DFT results

According to DFT (PBEsol), orthorhombic ScPO4 (scandium phosphate) (space group Cmmm, no. 65) has an electron effective mass of 0.52 m0.

At the DFT (PBEsol) level, tetragonal CuInSb (space group P4/nmm, no. 129) shows a bulk modulus of 74 GPa.

According to MACE-MPA-0 (machine-learned potential), cubic La3OY (space group Pm-3m, no. 221) has a speed of sound (longitudinal, polycrystalline) of 3.933 km/s, a polycrystalline shear wave velocity of 2.244 km/s and a Debye temperature (elastic) of 244.8 K.

According to optB86b-vdW, MgSiAsP (space group I212121) has a volume per atom of 22.3 Å3/atom.

According to DFT (PBEsol), BaHBrCl (space group Pm) has a static dielectric constant ε_0 of 8.8.

According to HSE06 hybrid DFT, cubic YZn4Zr (space group F-43m, no. 216) (lattice parameters set to YZrAl4 values) (remark: without LO-TO splitting) has a highest phonon wavenumber at q = 0 (without LO–TO splitting) of 215 cm⁻¹.

At the LDA (VWN) level, tetragonal CaIn2La4N2Sr (space group I4/mmm, no. 139) (remark: doubtful: it includes the strain energy of another functional's geometry) shows a formation energy referenced to the P4/mmm phases of SrLa2InN and CaLa2InN of 2.002 meV/atom.

According to HSE06 hybrid DFT, cubic Ba2ZnWO6 (barium zinc tungstate) (space group Fm-3m, no. 225) has a computed minimum direct band gap of 4.367 eV.

According to r2SCAN+D3(BJ), laitakarite (Bi4Se3) (biaxially strained by +3% in the (0001) plane, cell otherwise fixed) has an average distance from each atom to its closest neighbor of 2.981 Å, a distance from selenium to the closest atom in its first coordination shell of 2.919 Å and a distance from Se to its farthest first-shell neighbor of 3.127 Å.

According to r2SCAN meta-GGA, orthorhombic SSeSn (space group I2_12_12_1, no. 24) has a mass per unit volume of 4.128 g/cm^3, an average distance from each atom to its closest neighbor of 2.460 Å, a unit cell dimension a of 5.937 Å, a cell parameter along the b axis of 6.119 Å, a c of 10.18 Å and a mean bond length at the Se site for 2-fold coordination of 2.538 Å.

According to r2SCAN+rVV10, tetragonal NiPd2Sc3 (space group P4/mmm, no. 123) has a N(E) within ~0.2 eV of E_F of 0.570 states/eV per atom.

At the DFT-LDA level, orthorhombic AlBGaSb3 (space group C222_1, no. 20) shows a harmonic average of the effective mass of holes over crystal directions of 0.164 m0.

At the r2SCAN+rVV10 level, rhombohedral O6SnTiZn2 (space group R3, no. 146) shows a volume per atom of 10.8 Å3/atom.

According to DFT (PBEsol), Sr2IrCu (space group R3m) has a mass per unit volume of 5.967 g/cm^3, an average distance from each atom to its closest neighbor of 2.779 Å, a unit cell dimension a of 4.245 Å, a c of 23.06 Å and an average Ir-site bond length (3 nearest neighbors) of 2.451 Å.

According to DFT (PBEsol), tetragonal AlLaSi (space group I4_1md, no. 109) has a volume per atom of 22.2 Å3/atom.

According to rSCAN, tetragonal HfNbNi (space group P4/nmm, no. 129) has a N(E) within ~0.4 eV of E_F of 0.790 states/eV per atom.

At the HSE03 level, Ca3AlO (space group Pm-3m) shows a volume per atom of 22.6 Å3/atom.

According to HSE06 hybrid DFT, Cu2HgSiSe4 (space group I-42m) (-4.5% biaxial strain in the (001) plane, other dimensions held) (remark: without LO-TO splitting) has a highest phonon wavenumber at q = 0 (without LO–TO splitting) of 473 cm⁻¹.

According to r2SCAN meta-GGA, orthorhombic GaV (space group Cmcm, no. 63) (under biaxial strain of +0.75% in the (001) plane) has a N(E) within ~0.2 eV of E_F of 0.488 states/eV per atom, a mean Fermi speed of 2.967 10⁵ m/s, an E_strain of 1.067 meV/atom and an average in-plane stress (tensile positive) of 1.574 GPa.

At the HSE06 hybrid DFT level, KCaBN2 (space group I-4m2) shows an electron effective mass of 0.52 m0.

According to DFT (PBEsol), PdCuAsO (space group P4/nmm) (remark: without LO-TO splitting) has a highest phonon wavenumber at q = 0 (without LO–TO splitting) of 516 cm⁻¹.

According to DFT (PBEsol), tetragonal MgScTa (space group I4mm, no. 107) has a Debye temperature (elastic) of 270.0 K.

At the optB88-vdW level, orthorhombic As2BaCdSr (space group Cmc2_1, no. 36) shows a computed minimum direct band gap of 0.524 eV.

At the DFT (PBEsol) level, monoclinic Au4KNb2S8Tl (space group Pm, no. 6) shows a harmonic average of the effective mass of holes over crystal directions of 0.813 m0.

At the DFT (PBEsol) level, orthorhombic MgRuSn (space group Pmmm, no. 47) shows a volume per atom of 20.2 Å3/atom.

According to AM05, quaternary Heusler CoMnNiSn (biaxially strained by +1% in the (001) plane, cell otherwise fixed) has a magnetization M of 1.19 μB per atom. Experimentally, unstrained CoMnNiSn (F-43m) has a saturation moment per atom of 1.2 μB (5 K, magnetisation isotherm to 50 kOe).

At the r2SCAN meta-GGA level, hexagonal Ba2GeSnZn2 (space group P-6m2, no. 187) (remark: doubtful) shows a Drude plasma frequency for light polarized along c of 0.997 eV.

At the PET-OMat-S (machine-learned potential) level, Na2HgBr2I2 (space group P1) shows a softest optical mode frequency at q = 0 (negative if unstable) of 26.17 cm⁻¹.

At the HSE06 hybrid DFT level, InN (space group F-43m) (at 5 GPa) shows a computed bandgap energy of 0.66 eV. Experiment gives InN (zincblende, F-43m) at ambient pressure a band gap of 0.61 eV (direct).

According to r2SCAN+rVV10, Pb2TeBr2 (space group R-3m) has a computed minimum direct band gap of 1.983 eV.

At the HSE06 hybrid DFT level, monoclinic S2Sc3Se2 (space group C2/m, no. 12) shows a volume per atom of 21.1 Å3/atom.

At the HSE06+D3(BJ) level, trigonal Hf2SSe5Sn (space group P3m1, no. 156) (uniaxial [11-20] strain of +0.8%) shows a softest optical mode frequency at q = 0 (negative if unstable) of 22.35 cm⁻¹.